Simulation summary

## tetragonal Pb3Sn (P-4m2)
DFT-PBE results
remark: doubtful
average band velocity magnitude at EF: 5.990 10⁵ m/s

## rhombohedral ordered HgS0.5Te0.5 (R3m)
WC results
calculated band gap: 0.0 eV

## trigonal C3NbZr2 (P-3m1)
r2SCAN+D3(BJ) results
density of states at the Fermi level: 0.257 states/eV per atom

## In6Sn (C2/m), +1.5% biaxial strain in the (001) plane
DFT-PBEsol results
longest Sn bond length in the first coordination shell: 3.442 angstrom

## orthorhombic F2O3ReV (Cmcm)
PBE+U results
enthalpy of formation: -2.4 eV per atom

## monoclinic AlBGa2N4 (Pm), -3% biaxial strain in the (001) plane
HSE06@PBE results
calculated band gap: 3.3 eV

## Mo2S3Se, sheet
DFT-PBEsol results
remark: doubtful
ionization energy: 6.0 eV

## orthorhombic Ni5PtSi3 (Amm2)
DFT-PBEsol results
mass density: 9.145 g/cm³
mean nearest-neighbour distance: 2.285 angstrom
lattice constant a: 3.073 angstrom
b: 10.72 angstrom
unit-cell edge length c: 6.317 angstrom
mean distance between the Ni site and its first-shell neighbors: 2.501 angstrom

## orthorhombic CaMn2O6Sn (Amm2)
PBE+U results
enthalpy of formation: -2.1 eV per atom

## ScAlO3 (C2/m)
DFT-PBEsol results
shortest O–neighbor distance in the first coordination shell: 1.765 angstrom
longest O bond length in the first coordination shell: 1.796 angstrom

## Ni3Pd (R-3m)
MACE-MPA-0 (machine-learned potential) results
enthalpy of formation: 0.1 eV per atom

## tetragonal MnNi3 (P4/mmm)
DFT-PBEsol results
D(E) averaged from about 0.2 eV below to about 0.2 eV above EF: 1.272 states/eV per atom
average band velocity magnitude at EF: 1.901 10⁵ m/s
spin polarisation in the vicinity of the Fermi level: 43.98 %
max. atomic spin moment ms: 2.819 Bohr magnetons
measured: MnNi3 (Pm-3m): ordered moment = 3.18 μB (powder, for Mn, ordered, W = 0.905, neutron diffraction)

## trigonal LaLuO3 (P-3m1)
DFT-PBEsol results
lowest ω_opt(Γ) (< 0 if imaginary): 65.40 cm-1
mean clamped-ion dielectric constant: 4.636
zero-frequency electronic refractive index (directional average): 2.153
refractive index difference ne − no: -0.005

## rhombohedral Cd2GeO6Sn (R3), on the lattice of Zn2SnGeO6
DFT-PBEsol results
calculated band gap: 1.6 eV

## α-B2Mo (P6/mmm)
DFT-r2SCAN results
atomic volume: 9 A^3/atom
measured: volume = 8.27 Å³/atom (diffraction)

## rhombohedral AlGa2In2Sb5 (R3m), -0.75% biaxial strain in the (0001) plane
DFT-PBE results
E_strained − E_unstrained: 1.045 meV atom⁻¹
mean biaxial stress (tension positive): -0.691 GPa

## monoclinic O7ScSi2Y (C2), +1.5% biaxial strain in the (001) plane, other dimensions held
DFT-PBE results
E_strained − E_unstrained: 5.215 meV atom⁻¹
mean biaxial stress (tension positive): 4.730 GPa

## orthorhombic O7Sc3Ta (C222_1), +0.8% biaxial strain in the (010) plane
DFT-PBEsol results
electron effective mass m*: 1.49 m_e

## monoclinic C3Mo2N4Ti5 (Cm), -1.5% biaxial strain in the (001) plane
DFT-PBEsol results
lattice constant a: 12.91 angstrom
b: 2.958 angstrom
unit-cell edge length c: 7.459 angstrom
mass density: 6.559 g/cm³
mean nearest-neighbour distance: 2.082 angstrom
shortest Ti–neighbor distance in the first coordination shell: 2.067 angstrom

## monoclinic MoNbS4 (Pm)
PBE+D3(BJ) results
atomic volume: 18 A^3/atom

## tetragonal InN2Y (P4/mmm)
DFT-PBEsol results
c44: 105.7 GPa

## monoclinic GeN8Si2Sn3 (Pm), -2% uniaxial strain along [001]
DFT-PBE results
electron effective mass m*: 0.24 m_e

## Mg2Co2Cd3 (P63/mmc)
DFT-PBE results
enthalpy of formation: 0.1 eV per atom

## face-centered cubic Co
DFT-r2SCAN results
θD from the mean sound velocity: 515.7 K
measured: Debye temperature = 410 K (cubic)

## cubic Be4TiV (F-43m), +2.4% biaxial strain in the (110) plane, other dimensions held
DFT-PBEsol results
magnetic moment per atom: 0.4 μB/atom

## VW3MoC4N (Cm), +1.5% uniaxial strain along [100]
DFT-r2SCAN results
atomic volume: 10 A^3/atom

## trigonal Co2NiRh (P3m1), on the lattice of RuRhCo2
revPBE results
magnetic moment per atom: 1.2 μB/atom

## triclinic ordered Hf0.75Zr0.25O2 (P1), -1.5% biaxial strain in the (001) plane
HSE06@PBE results
calculated minimum direct band gap: 6.363 eV

## RbPbI2Br (Pmmm), at 8 GPa
DFT-HSE06 results
calculated band gap: 0.8 eV

## tetragonal Ge2W (I4/mmm)
MACE-MPA-0 (machine-learned potential) results
remark: doubtful: it includes the strain energy of another functional's geometry
enthalpy of formation: 0.1 eV per atom

## Bi2S3, sheet
DFT (LDA) results
ionization energy: 6.5 eV

## hexagonal PdSn (P6_3/mmc)
LAK results
D(E) averaged from about 0.2 eV below to about 0.2 eV above EF: 0.520 states/eV per atom
average band velocity magnitude at EF: 7.447 10⁵ m/s